DFT results

formula  symmetry  case  method  remark  result  expt.
hafnium ditelluride  P-3m1  biaxially strained by +1.2% in the (0001) plane  PBE+D3(BJ)  -  cell length a 3.930 Å; lattice parameter c 6.525 Å; mass density 8.252 g/cc; average nearest-neighbor distance ⟨d_NN⟩ 2.878 Å; minimum distance from Hf to its nearest neighbors 2.878 Å; largest Hf–ligand distance in the first coordination shell 2.878 Å  unstrained HfTe2 (CdI2 type, P-3m1): a = 3.951, c = 6.659 Å
Al7Cu2Ru5  P4/mmm  biaxially strained by +2.4% in the (001) plane  PBEsol  doubtful: the average over energy may be far from the value at the Fermi level itself, and can even change the other way  near-Fermi-level density of states (DOS, window half-width ≈ 0.4 eV) 0.483 states/eV per atom  -
AsO3Tl3  R3m  -  PBEsol  -  volume per atom 20.0 Å^3/atom  -
AlGaN4Sc2  Pmmm  -  r2SCAN  -  volume per atom 10.3 Å^3/atom  -
BrMg2P  P3m1  biaxially strained by -2.4% in the (0001) plane  SevenNet-l3i5 (machine-learned potential)  -  elastic strain energy 10.09 meV atom⁻¹; average in-plane stress (tensile positive) -2.974 GPa  -
rhombohedral Sb  R-3m  -0.5% uniaxial strain along [11-20]  PET-MAD-S 1.6 (machine-learned potential)  -  volume per atom 31.7 Å^3/atom  unstrained Sb (R-3m): volume 30.20 Å³/atom (diffraction)
Ta2Si  I4/mcm  +3% biaxial strain in the (100) plane  PET-OMat-S (machine-learned potential)  -  elastic strain energy 28.66 meV atom⁻¹; average in-plane stress (tensile positive) 9.320 GPa  -
PbSi4C2Ge3  R3m  -2.4% biaxial strain in the (0001) plane  rev-vdW-DF2  -  near-Fermi-level density of states (DOS, window half-width ≈ 0.2 eV) 0.301 states/eV per atom; elastic strain energy 12.59 meV atom⁻¹; average in-plane stress (tensile positive) -4.407 GPa  -
BrSbTa  P3m1  -  LDA  -  average band velocity magnitude at E_F 4.971 10⁵ m/s  -
Co2Ir  P-3m1  uniaxially strained by -2.4% along [0001]  r2SCAN  not the ground state  magnetization M 1.43 Bohr magnetons per atom  -
Bi3S3SbTe3  -  2D form, isotropic in-plane strain of -1%  PBE+D3  doubtful  ionisation energy 5.42 eV  -
Ge3S4Se2  P-1  -  r²SCAN+D3(BJ)  -  calculated bandgap 0.60 eV  -
MgO2Zn  P3m1  biaxially strained by +2.4% in the (0001) plane  PBE  without LO-TO splitting  highest phonon wavenumber at q = 0 (without LO–TO splitting) 496 cm-1  -
Fe3Ni4Hg  Pmmm  +1.6% biaxial strain in the (001) plane  PBE  -  volume per atom 12.6 Å^3/atom  -
GeSc2SeTe3  Imm2  uniaxially strained by -3% along [010]  LDA  -  stress along the uniaxial loading direction (positive for tension) -5.577 GPa  -
Pb4SnTe5  C2/m  biaxially strained by +0.5% in the (100) plane  GFN1-xTB (tight binding)  -  elastic strain energy 0.482 meV atom⁻¹; average in-plane stress (tensile positive) 0.495 GPa  -
Ba3O9SnTi2  Cm  -  PBE  doubtful  average electron effective mass 1.49 m_e  -
GaN2Sc  R-3m  biaxially strained by +1% in the (0001) plane  PET-MAD-S 1.6 (machine-learned potential)  -  volume per atom 10.5 Å^3/atom  -
As3PPb6  R-3m  -  LDA  -  volume per atom 30.7 Å^3/atom  -
InScO3  C2/m  -  WC  -  calculated bandgap 2.88 eV  -
rutile titanium dioxide  P4_2/mnm  -  PBEsol  -  calculated minimum direct band gap 1.869 eV  smallest direct gap 3.2 eV (rutile)
Nb2CN  P4/mmm  -  AM05  -  calculated bandgap 0.00 eV  -
titanite-type MnO5Si2  -  -  r2SCAN  -  magnetization M 0.00 Bohr magnetons per atom  -
L11 PdPt  R-3m  -  PET-OMat-S (machine-learned potential)  -  volume per atom 15.4 Å^3/atom  -
AuCuIn4  I422  -  PBEsol  doubtful: it includes the strain energy of another functional's geometry  E_f -0.08 eV atom⁻¹  -
cesium aluminate  Fd-3m  biaxially strained by +2% in the (001) plane  PBEsol  -  volume per atom 17.0 Å^3/atom  unstrained CsAlO2 (Fd-3m): volume 16.60 Å³/atom (diffraction)
MoCo2  Fd-3m  -  EAM (force field)  -  Voigt–Reuss–Hill shear modulus 70.10 GPa; Hill Young's modulus E_H 185.7 GPa; elastic tensor component C11 247.9 GPa; elastic tensor component C12 140.2 GPa; elastic tensor component C44 83.63 GPa  -
T′-phase lanthanum cuprate  -  -  MACE-MPA-0 (machine-learned potential)  -  volume per atom 14.7 Å^3/atom  La2CuO4 (Cmce): volume 13.63 Å³/atom (diffraction)
Al2AsP  P3m1  shear strain of +1.2% between the [1-100] and [0001] directions  GW (G₀W₀@LDA)  -  calculated minimum direct band gap 2.424 eV  -
Cd3MgO8Sn2  Pm  biaxially strained by -2% in the (100) plane  PBEsol  -  calculated minimum direct band gap 0.987 eV  -
CuLi2NiO4  I-4m2  -  PET-OMat-S (machine-learned potential)  -  Voigt–Reuss–Hill shear modulus 76.98 GPa; Hill Young's modulus E_H 190.5 GPa; elastic tensor component C11 246.8 GPa; elastic tensor component C12 92.19 GPa; elastic tensor component C13 66.60 GPa; elastic tensor component C33 169.6 GPa  -
MgHgZn2Te4  P-4m2  -0.75% uniaxial strain along [100]  r2SCAN  -  lowest optical phonon frequency at Γ (imaginary shown as negative) 26.21 cm-1  -